[r2SCAN+U] Rb3V5O14 in P31m: volume = 15.9 Å³ per atom [observed: volume 15.78 Å³/atom (293 K, diffraction)]
[r2SCAN+rVV10] CoRh2Se4 in C2/m, No. 12: share of Se p in the states at the Fermi level = 39 %
[HSEsol] K2HgSnAs2 in Ibam, No. 72: formation energy = -0.28 eV per atom
[r2SCAN meta-GGA] RbTiH4 in P-4m2: density = 2.68 g/cm³, energy above competing phases = 221 meV/atom, cohesive energy = 2.60 eV/atom
[HSE06 hybrid DFT] TeO2 in P21/c: computed least direct gap = 4.40 eV [observed: TeO2 (alpha-TeO2 (paratellurite), P41212): smallest direct gap 3.79 eV (powder, diffuse reflectance spectroscopy)]
[r2SCAN meta-GGA] Na2Li2HgAs2 in P63/mmc, no spin: shear modulus = 10 GPa, Young's modulus = 27 GPa
[HSE06 hybrid DFT] NiOsO4 in Cmmm, No. 65: band gap by HSE06 = 0.00 eV
[r2SCAN meta-GGA] elpasolite Rb2NaBiF6: electronic permittivity by r2SCAN = 2.21
[HSE06 hybrid DFT] PbHgF3 in C2/m, No. 12: net magnetic moment = 0.00 μB per atom
[r2SCAN meta-GGA] NaBaSb in P-62m, No. 189: density = 4.39 g/cm³, energy above competing phases = -76 meV/atom, cohesive energy = 2.96 eV/atom
[r2SCAN meta-GGA] MgMnFeOsO6 in R3, No. 146: density = 6.61 g/cm³, energy above competing phases = 84 meV/atom, cohesive energy = 5.28 eV/atom
[r2SCAN+rVV10] Rb2TlInCl6 in Fm-3m, No. 225: net magnetic moment = 0.00 μB per atom
[r2SCAN meta-GGA] CrB-type YGe: net magnetic moment = 0.00 μB per atom
[derived from the RPA on formation and cohesion (on PBEsol's orbitals)] tetragonal strontium disilicide: formation energy of a compound per Sr atom by the RPA = -1.09 eV
[r2SCAN meta-GGA] Y2Cu2O5 in Pna21, No. 33: formation energy = -2.47 eV per atom [observed: formation enthalpy -2210 kJ/mol (powder, 298.15 K)]
[r2SCAN, on the structure from r2SCAN+rVV10, of the electrons alone] RuSi4P4 in P1: refractive index in r2SCAN = 3.671, birefringence in r2SCAN = 0.102